DFT results

Fe3Co2Pt7 (space group P-4m2)
functional: EAM (force field)
bulk modulus: 242 GPa

RbCdBr3 (space group Pm-3m)
functional: PBE+D3(BJ)
bulk modulus: 28 GPa

cubic ScN, with the lattice vectors of HfN
functional: PET-OMAD-S (machine-learned potential)
bulk modulus: 188 GPa
lab value: ScN (Fm-3m): bulk modulus = 221 GPa (powder, synchrotron XRD in a diamond anvil cell to 53.9 GPa)

B2Te5 (space group I4/m)
functional: GGA-PBE
bulk modulus: 20 GPa